First-principles data

We ran r2SCAN+D3(BJ)-ATM on Sr2HfO4 (Pbam) (-1.5% biaxial strain in the (001) plane) and found that its volume is 14.4 Å³/atom. When NiIrScMg (F-43m, cubic) is calculated with SOGGA, the formation energy is -0.49 eV/atom. When Li2GeSSe2 (Cmc21, orthorhombic) is calculated with PET-OMat-S (machine-learned potential), the volume is 23.2 Å³/atom. When Zn3Hg2Cd3S8 (P3m1, trigonal) ((0001) biaxial strain, ε = -2%) is calculated with DFT (r2SCAN), the lowest optical phonon at the zone centre (negative if imaginary) is 15.64 cm⁻¹. We ran sX-LDA on GaInBP3 (P63mc, hexagonal) ((0001) biaxial strain, ε = -3%) (remark: doubtful: the gap is so narrow that the bands may be crossed or inverted) and found that its theoretical smallest direct gap is 0.365 eV. We ran DFT (r2SCAN) on LaSe2 (Immm, orthorhombic) ((010) biaxial strain, ε = +2.25%) (remark: without LO-TO splitting) and found that its highest zone-center phonon is 287 cm-1. We ran hybrid DFT (HSE06) on Mg2SiO4 (Cmc21) and found that its theoretical band gap is 6.79 eV. In experiments on Mg2SiO4 (forsterite, Pnma), the band gap is 8.8 eV (298 K, approximate value). When Au2Ag2La (Immm, orthorhombic) is calculated with mBEEF, the volume is 21.5 Å³/atom. When Co4ZrMg (F-43m, cubic) is calculated with DFT (PBEsol) (remark: without LO-TO splitting), the highest zone-center phonon is 344 cm-1. We ran hybrid DFT (HSE06) on Sr4Sb2O (I4mm, tetragonal) ((001) biaxial strain, ε = +1.2%) and found that its theoretical smallest direct gap is 1.754 eV. When CoIrZrMg (F-43m, cubic) ((110) biaxial strain, ε = +3%) is calculated with WC, the theoretical band gap is 0.00 eV. We ran hybrid DFT (HSE06) on ZnZrCd (P4/nmm, tetragonal) and found that its density of states within about 0.4 eV of the Fermi level is 0.428 states/eV per atom. We ran DFT (r2SCAN) on GaSbO4 (F-43m, cubic) (remark: doubtful: two programs disagree under PBEsol; without LO-TO splitting) and found that its highest zone-center phonon is 1013 cm-1. We ran vdW-DF-cx on 2H-MoTe2 ((0001) biaxial strain, ε = -2%) and found that its theoretical smallest direct gap is 1.146 eV. Experimentally, unstrained MoTe2 (P63/mmc) has a smallest direct gap of 1.03 eV (room-temperature photoluminescence). When Ag3ZnPt4La2 (C222, orthorhombic) ((100) biaxial strain, ε = -1%) is calculated with r2SCAN+SOC, the volume is 20.3 Å³/atom. When InGaS3 (Cmc21) is calculated with PET-MAD-S 1.6+D3(BJ) (machine-learned potential) (remark: without LO-TO splitting), the highest zone-center phonon is 385 cm-1.